DFT results

We ran HSE06@PBE on the (100) surface of HfZrO4 [I-4m2] (8.0 Å film) and found that its E_vac − E_VBM is 7.95 eV.
When zinc-blende SiGe [F-43m] is calculated with PET-OMat-S (machine-learned potential), the bulk modulus B0 is 72 GPa.
We ran PBE on the neutral oxygen interstitial in titanium mononitride (32 atoms/cell) (remark: doubtful: the k-mesh, or the interpolation on it, may be too coarse) and found that its D(E) averaged from about 0.4 eV below to about 0.4 eV above EF is 0.412 states/eV per atom.
We ran PET-OMat-S (machine-learned potential) on calcium lead telluride (CaPbTe2) [No. 166] and found that its lowest zone-center optical phonon frequency (negative if imaginary) is 52.45 cm⁻¹.
When a 2D form of bismuth(III) telluride [No. 166] (2-layer) is calculated with WC, the theoretical lowest direct band-gap energy E_dir is 0.555 eV. In the lab, bulk Bi2Te3 (R-3m) shows a smallest direct gap of 0.18 eV.
When ordered Zr0.5Ti0.5O2 [No. 88] is calculated with LDA (remark: doubtful: the cell and its end members may not have kept one structure), the alloy formation enthalpy from the P42/nmc parent compounds ZrO2 and TiO2 is -48.86 meV atom⁻¹.
We ran PBEsol on platinum(110) (slab thickness = 6.9 Å) and found that its D(E) averaged from about 0.2 eV below to about 0.2 eV above EF is 1.862 states/eV per atom.
We ran PET-OMAD-S (machine-learned potential) on indium gallium aluminum nitride (InGaAl2N4) [No. 6] and found that its bulk modulus B0 is 173 GPa.
When antimony on the silicon site (site 3 of 5) in tin silicide (SnSi5) [No. 156] (1/20 substitution) is calculated with HSE03 (remark: doubtful), the M_tot per cell is 0.000 Bohr magnetons and the maximum site-projected spin moment is 0.000 Bohr magnetons.
We ran r2SCAN+rVV10 on ordered MgS0.5Se0.5(110) [No. 123] (slab thickness = 10.6 Å) (remark: doubtful: it includes the strain energy of another functional's geometry) and found that its γ_surf is 0.53 J/m^2.
We ran HSE03 on the (11-20) surface of GeSi2 [P3m1] (5.9 Å film, hydrogen-capped) and found that its electron affinity is 3.11 eV.
We ran PBEsol on the (11-20) surface of Si2GeSn [P3m1] (4.1 Å film, hydrogen-capped) and found that its γ (relative to bulk and molecular H2) is 0.236 J/m^2.
When a neutral oxygen self-interstitial in rutile hafnia [No. 136] (24 atoms/cell) is calculated with PBEsol, the maximum atomic displacement in the host lattice is 0.863 angstrom.
When a 2D form of ordered W0.5Mo0.5S2 [No. 59] (3-layer) is calculated with HSEsol, the theoretical bandgap energy is 1.61 eV. Experimentally, W0.5Mo0.5S2 (alloy, P63/mmc) has an optical gap of 1.87 eV (1 layer, reflectance contrast at room temperature).
When gallium niobate(010) [No. 65] (slab thickness = 13.4 Å) is calculated with PBE (remark: doubtful: it includes the strain energy of another functional's geometry), the γ_surf is 0.12 J/m^2.
When orthorhombic SRO(100) (slab thickness = 5.5 Å) is calculated with PBEsol, the theoretical bandgap energy is 0.00 eV. Experimentally, bulk SrRuO3 (Pnma) has a band gap of 0 eV (a metal, no gap).
We ran PET-OMAD-S+D3(BJ) (machine-learned potential) on Al4P2AsSb(010) [No. 8] (slab thickness = 6.1 Å) and found that its γ_surf is 1.07 J/m^2.
When O substituting for N (site 4 of 6) in InAlN2 [Cm] (1 in 18) is calculated with PBEsol, the energy of substitution is -1.73 eV.
When ZnAl2Se4 [I-4] is calculated with LDA, the elastic modulus C44 is 40.24 GPa, the Voigt-Reuss-Hill Poisson ratio ν_VRH is 0.249, the polycrystalline longitudinal elastic wave velocity vl is 4.366 km s⁻¹, the shear sound speed (polycrystalline) is 2.524 km s⁻¹ and the θD^el is 293.8 K.
When bismuth on the tin site (site 2 of 2) in hafnium titanium tin sulfide (HfTiSn2S8) [No. 1] (1/4 substitution) is calculated with optB88-vdW, the D(E) averaged from about 0.4 eV below to about 0.4 eV above EF is 0.210 states/eV per atom.
We ran PET-OMAD-S (machine-learned potential) on the (110) surface of Mg4Ag5Cd [P4/mmm] (4.8 Å film) and found that its γ_surf is 0.86 J/m^2.
When strontium hafnium titanium oxide (Sr2HfTiO6) [No. 87] is calculated with MS2 (remark: doubtful), the directionally averaged hole effective mass (harmonic mean) is 1.776 m₀.
We ran PBE on scandium gallium aluminum nitride (Sc2GaAlN4) [No. 8] and found that its bulk modulus B0 is 198 GPa.
When copper diselenide(100) [No. 58] (slab thickness = 7.4 Å) is calculated with PET-OMat-S (machine-learned potential), the γ_surf is 0.41 J/m^2.
We ran PBEsol on rock-salt lead(II) selenide [No. 225] (remark: doubtful: it includes the strain energy of another functional's geometry) and found that its E_form is -0.53 eV per atom. When it is measured, the formation enthalpy is -102.9 kJ/mol (298 K).
When Cd3SSeTe(11-20) [No. 156] (slab thickness = 4.3 Å) is calculated with revPBE (remark: doubtful: it includes the strain energy of another functional's geometry), the γ_surf is 0.13 J/m^2.
We ran PBEsol on a 2D form of Ge3H and found that its E_vac − E_VBM is 4.45 eV.
When Rb4F2BrCl [No. 83] is calculated with PBE, the Voigt–Reuss–Hill shear modulus is 6.45 GPa, the VRH Young's modulus is 16.72 GPa and the frequency of the highest optical mode at Γ in the computed cell is 213.2 cm⁻¹.
We ran PET-MAD-S 1.6 (machine-learned potential) on a neutral copper-site vacancy in Cu-Zn compound CuZn [No. 166] (32-atom supercell, Cu-rich conditions) and found that its formation energy E_f is 0.92 eV.
When the Au-Cu-In-Sn compound Au2Cu2In3Sn [No. 156] is calculated with PBEsol, the D(E) averaged from about 0.4 eV below to about 0.4 eV above EF is 0.391 states/eV per atom.
When a 2D form of Ge4H (F substitution at the outermost H sites) is calculated with revPBE+D3(BJ), the electron affinity is 7.12 eV.
When the (001) surface of RuCoAl [Cmcm] (10.6 Å film) is calculated with PBEsol, the E_vac − EF is 4.83 eV.